First-principles data

rhombohedral LiYSe2 (space group R-3m, no. 166) was studied in PBEsol, where its ρ equals 4.739 g cm⁻³, its nearest-neighbor distance averaged over all atoms equals 2.802 angstrom, its lattice parameter along the a axis equals 4.011 angstrom, its lattice constant c equals 19.15 angstrom and its average distance from the Y site to its 6 nearest neighbors equals 2.832 angstrom.
orthorhombic PtGe was studied in PBEsol, where its ρ equals 13.74 g cm⁻³, its nearest-neighbor distance averaged over all atoms equals 2.485 angstrom, its lattice parameter along the a axis equals 5.738 angstrom, its length of lattice vector b equals 3.707 angstrom, its lattice constant c equals 6.084 angstrom and its average distance from the Pt site to its 10 nearest neighbors equals 2.735 angstrom. Experiment gives it a = 5.75, b = 3.72, c = 6.11 Å (powder, X-ray diffraction, on the paper's own axes).
Within PBEsol, monoclinic ordered AlSe0.25S0.75 (space group Pm, no. 6) is found to have a ρ of 2.505 g cm⁻³, a nearest-neighbor distance averaged over all atoms of 2.319 angstrom, a lattice parameter along the a axis of 5.486 angstrom, a length of lattice vector b of 3.649 angstrom, a lattice constant c of 9.375 angstrom and a β (conventional cell) of 90.71 degrees.
trigonal ZrSiGe2 (space group P3m1, no. 156) was studied in PBEsol, where its ρ equals 4.543 g cm⁻³, its nearest-neighbor distance averaged over all atoms equals 2.489 angstrom, its lattice parameter along the a axis equals 3.962 angstrom, its lattice constant c equals 21.34 angstrom and its average distance from the Zr site to its 4 nearest neighbors equals 2.620 angstrom.
Within PBE, tetragonal BaSnHf2O6 (space group P4/mmm, no. 123) is found to have a ρ of 8.056 g cm⁻³, a nearest-neighbor distance averaged over all atoms of 2.256 angstrom, a lattice parameter along the a axis of 4.182 angstrom, a lattice constant c of 8.358 angstrom and an average distance from the Sn site to its 12 nearest neighbors of 2.947 angstrom.
Cr3Si-type Nb3Rh (+3% uniaxial strain along [110]) was studied in PBE, where its ρ equals 9.132 g cm⁻³, its nearest-neighbor distance averaged over all atoms equals 2.654 angstrom, its shortest Nb–neighbor distance in the first coordination shell equals 2.569 angstrom, its longest Nb–neighbour distance in the first coordination sphere equals 3.221 angstrom and its average Poisson strain equals -0.965 %.
InTe (space group P63/mmc) was studied in PBE+D3(BJ), where its ρ equals 6.734 g cm⁻³, its nearest-neighbor distance averaged over all atoms equals 3.110 angstrom, its lattice parameter along the a axis equals 4.255 angstrom, its lattice constant c equals 7.624 angstrom and its min. NN distance for In equals 3.110 angstrom. As measured, InTe (tetragonal, I4/mcm) has a density of 6.29 g/cm³.
orthorhombic ZnSiPAs (space group I212121, no. 24) was studied in PBE, where its ρ equals 3.990 g cm⁻³, its nearest-neighbor distance averaged over all atoms equals 2.339 angstrom, its lattice parameter along the a axis equals 5.518 angstrom, its length of lattice vector b equals 5.565 angstrom, its lattice constant c equals 10.81 angstrom and its average distance from the Si site to its 4 nearest neighbors equals 2.332 angstrom.